DFT results

With r2SCAN, we obtain for ordered In₀.₅Ga₀.₅N (P3m1, no. 156) (under uniaxial strain of -2% in the [0001] direction) a calculated minimum direct energy gap of 0.773 eV. As measured, In0.5Ga0.5N (alloy, wurtzite, P63mc) has a band gap of 1.75 eV (film, 295 K, optical absorption).
With PBE0, we obtain for F₆GeHg (R3̄, no. 148) a calculated minimum direct energy gap of 5.664 eV, a G_Hill of 12.43 GPa, an E_Hill of 29.90 GPa, a C11 of 29.42 GPa, a C12 of 0.11 GPa and a C13 of 16.26 GPa.
With WC, we obtain for YGaF6 (Fm-3m) a calculated minimum direct energy gap of 6.795 eV.
With HSE06, we obtain for CeSnO4 (P4/mmm) a calculated minimum direct energy gap of 2.527 eV.